| formula | symmetry | system | functional | remark | result | experimental value |
|---|---|---|---|---|---|---|
| Ca3Al2P4 | C2/c | P_Al | r2SCAN with HSE06 band edges | further charges may be stable | emission width at 300 K (electron capture at charge +2) 0.38 eV | - |
| Rb(H2)(SeH) | Pmc21 | - | DFT-HSE06 | The exfoliation energy lies outside the usual range, so it may be wrong | computed layer band gap 4.29 eV | - |
| LaV0.25Rh0.75O3 | Pnma | random alloy | r2SCAN+U | - | mean nearest neighbour distances (V–O) 2.02 Å; mean nearest neighbour distances (Rh–O) 2.06 Å | - |
| Tb4PtGa12 | Im-3m | (1 1 1) surface plane, outermost layer 3 Ga, subsurface Tb4Ga6 | DFT-r2SCAN | - | work function 4.14 eV | - |
| RuIrO4 | Cmmm | (100) surface, ending in O over RuIrO2 | DFT-r2SCAN | - | outer atoms move out from slab middle (O) -0.03 Å | - |
| Cd4SeS3 | R3m | In_Cd, site 3a at 0 0 0, in the growth that favours it most | r2SCAN+rVV10 with HSE06 band edges | - | formation energy with Fermi level at valence band top (charge +1) -1.38 eV; formation energy with Fermi level at valence band top (charge 0) 0.31 eV | - |
| HoB12 | Fm-3m | (100) surface, ending in 4 B over 4 B and, on the other side, ending in HoB4 over 4 B | DFT-r2SCAN | - | mean surface energy 2.73 J/m²; mean tensile surface stress averaged over directions 2.1 N/m | - |
| beta-Fe2O(PO4) | - | - | DFT-r2SCAN | - | volume 11.2 Å³ per atom | volume = 11.08 Å³/atom (293 K, diffraction) |
| Na4Ga3Ge3O12Br sodalite | - | (2 1 1) surface plane, outermost layer half a plane of O, subsurface O, half a plane of Na, NaGaGeO (out of NaGaGeO2) and 2 O, from the bulk band edges | DFT-r2SCAN | - | ionization potential 7.75 eV | - |
| m-hafnium oxide | - | F_i | DFT-HSE06 | F_i(+1) can rearrange into a lower defect; F_i can rearrange into a lower defect | net spin moment (charge +1) 2 μB | - |
| Sr3Si0.75Ge0.25O | Pnma | random alloy | r2SCAN+rVV10 | - | volume 25.4 Å³ per atom | - |
| Ca3WO6 | P21/c | Nb on W's site | r2SCAN with HSE06 band edges | further charges may be stable | emission width at 300 K (electron capture at charge 0) 0.62 eV | - |
| Sc3Ga5O12 | Ia-3d | interstitial Ga | DFT-HSE06 | - | transition level above valence band (+3/+1) 3.99 eV; transition level below conduction band (+3/+1) 1.46 eV | - |
| C15 HfCo2 | Fd-3m | (110) surface, ending in HfCo over Co and, on the other side, ending in Co over HfCo | DFT-r2SCAN | - | mean surface energy 2.63 J/m²; mean tensile surface stress averaged over directions 1.6 N/m | - |
| LaIr2B2C | I4/mmm | (001) surface, ending in B over 2 Ir and, on the other side, ending in LaC over B | DFT-r2SCAN | - | mean surface energy 1.74 J/m²; mean tensile surface stress averaged over directions 1.4 N/m | - |
| Nb3SeBr4Cl3 | P3m1 | - | r2SCAN+rVV10 | - | layer spacing in the crystal 6.30 Å; shortest contact between layers 3.49 Å | - |
| Ba2MgB2S6 | C2/m | (1 0 0) surface plane, outermost layer S, subsurface Ba | DFT-r2SCAN | - | computed gap at face 1.91 eV | - |
| Ag2CdSiTe2Se2 | Fmm2 | (1 0 1) surface plane, outermost layer Se, subsurface CdSi, from the bulk band edges | DFT-HSE06 | - | electron affinity 5.40 eV | - |
| C12H10MgO5S | C2/c | (1 1 -1) surface plane, outermost layer H (out of CH3), subsurface H, half a plane of H, C, O, CO, CH2 (out of CH3) and MgH3 | r2SCAN+rVV10 | - | surface energy 0.25 J/m² | - |
| C13H10CdFNO5 | P-1 | (001) surface, ending in H over CHF, 2 C and 2 C | r2SCAN+rVV10 | - | outer atoms move out from slab middle (H) -0.03 Å | - |
| strontium yttrium oxide (SrY2O4) | Cmcm | Y_i, in the growth that favours it most | r2SCAN with HSE06 band edges | further charges may be stable | formation energy with Fermi level in mid gap 0.39 eV | - |
| Ag3NSeO3 | R3c | interstitial Ag, in equilibrium with the phases into which the crystal would decompose | r2SCAN with HSE06 band edges | - | formation energy with Fermi level in mid gap 1.04 eV | - |
| α-zinc pyrovanadate | - | Vac_V, in the growth that favours it most | r2SCAN with HSE06 band edges | further charges may be stable | formation energy with Fermi level at valence band top (charge +1) 4.39 eV; formation energy with Fermi level at valence band top (charge 0) 5.65 eV; formation energy with Fermi level at valence band top (charge -1) 7.58 eV; formation energy with Fermi level at valence band top (charge -2) 10.35 eV; formation energy with Fermi level at valence band top (charge -3) 13.48 eV; formation energy with Fermi level at valence band top (charge -4) 17.46 eV | - |
| Sr3Se2S | Immm | (1 0 3) surface plane, outermost layer Sr3Se2S, subsurface Sr3Se2S, from the bulk band edges | r2SCAN+rVV10 | - | electron affinity 2.16 eV | - |